Mg$_{2}$Ge$_{3}$O$_{8}$ [P6$_{3}$mc, no. 186]; SevenNet-l3i5 (machine-learned potential); G$_{Hill}$: 69.00 GPa; Hill Young's modulus E$_{H}$: 178.8 GPa; elastic modulus C$_{11}$: 301.9 GPa; elastic modulus C$_{12}$: 123.1 GPa; elastic modulus C$_{13}$: 80.19 GPa; elastic modulus C$_{33}$: 191.8 GPa
Ga2Al2SbPAs2 [Aem2]; DFT-r2SCAN; hole effective mass (harmonic mean over directions): 0.206 mₑ
NaSbTe$_{2}$ [P4/mmm, no. 123]; DFT-PBE; G$_{Hill}$: 13.64 GPa; Hill Young's modulus E$_{H}$: 36.45 GPa; VRH Poisson's ratio: 0.336
Mo$_{2}$WNb [Fm-3m, no. 225]; DFT-PBEsol; cell parameter a: 6.327 Å; crystal density: 12.29 g/cm^3; mean nearest-neighbour distance: 2.740 Å
AgCu3O2 [Cmce], +2% biaxial strain in the (001) plane, other dimensions held; DFT-PBE; hole effective mass (harmonic mean over directions): 0.556 mₑ
PtSnS$_{3}$Se [P3m1, no. 156], -0.8% biaxial strain in the (0001) plane; PBE+D3(BJ); cell parameter a: 3.616 Å; unit-cell edge length c: 11.10 Å; crystal density: 6.457 g/cm^3; mean nearest-neighbour distance: 2.504 Å; minimum first-shell distance around Pt: 2.403 Å; largest Pt–ligand distance in the first coordination shell: 2.409 Å
GeZr$_{4}$O$_{10}$ [I4/mmm, no. 139], on the lattice of HfZr4O10; r2SCAN+rVV10; calculated electronic band gap: 0.4 eV
Bi [C2/m]; DFT (LDA); density of states N(E) averaged over approximately E$_{F}$ ± 0.4 eV: 0.579 states/eV per atom
Pb3ZrTi2O9 [Pmm2], +1% biaxial strain in the (010) plane; vdW-DF-C09 (remark: doubtful); electron effective mass: 0.88 mₑ
Sr3CaPtO6 [R-3c]; DFT-PBE; mean atomic volume: 15 Å3/atom
K$_{4}$Ag$_{2}$AsBi [Amm2, no. 38], +3% biaxial strain in the (001) plane, other dimensions held; DFT-PBEsol; mean nearest-neighbour distance: 3.058 Å; minimum first-shell distance around Ag: 2.524 Å; largest Ag–ligand distance in the first coordination shell: 3.357 Å
Co3Pt3PdZn [P4mm]; DFT (LDA); density of states N(E) averaged over approximately E$_{F}$ ± 0.2 eV: 1.044 states/eV per atom; spin polarisation in the vicinity of the Fermi level: -61.61 %; max. atomic spin moment m$_{s}$: 1.816 μB
CaMg2Sb2 [P-3m1], +2.4% uniaxial strain along [1-100], other dimensions held; GW (G0W0@PBE); calculated lowest direct band-gap energy E$_{dir}$: 1.822 eV
GaLi$_{2}$PTe [P4/mmm, no. 123]; PET-OMat-S (machine-learned potential); E$_{f}$: -0.5 eV atom⁻¹
TaInPCl, sheet, +3% biaxial strain in its plane; DFT-PBE (remark: without LO-TO splitting); top zone-centre optical mode: 417 cm-1
ZnMg$_{2}$O$_{3}$ [Immm, no. 71], +2% biaxial strain in the (010) plane, other dimensions held; revPBE; E(ε) − E(0): 8.026 meV/atom; average in-plane stress (tensile positive): 6.062 GPa
VZrSiGe [Pmm2, no. 25]; PET-MAD-S 1.6 (machine-learned potential); lowest optical-branch frequency at the BZ center (negative for an imaginary mode): 62.34 cm-1
diamond (C); GW (G0W0@PBE); calculated lowest direct band-gap energy E$_{dir}$: 7.359 eV [experiment: smallest direct gap 7.3 eV (diamond)]
AlN, ultrathin sheet; DFT-PBE; lowest optical-branch frequency at the BZ center (negative for an imaginary mode): 414.9 cm-1
HfSn$_{2}$GeSb$_{4}$ [Cm, no. 8]; DFT-r2SCAN; mean atomic volume: 36 Å3/atom
MoWS$_{3}$Se, ultrathin sheet, +1.6% uniaxial strain in its plane, at right angles to a shortest lattice vector; DFT-PBEsol (remark: doubtful); valence band maximum below the vacuum level: 5.9 eV
BP [Fmm2, no. 42]; GFN1-xTB (tight binding); mean atomic volume: 16 Å3/atom [experiment: BP (F-43m): volume 11.68 Å³/atom (diffraction)]
TaLuO$_{4}$ [I-4m2, no. 119]; DFT-PBEsol (remark: without LO-TO splitting); top zone-centre optical mode: 703 cm-1
AgNiCu2Al4 [Pmmm]; DFT-PBE; E$_{f}$: -0.2 eV atom⁻¹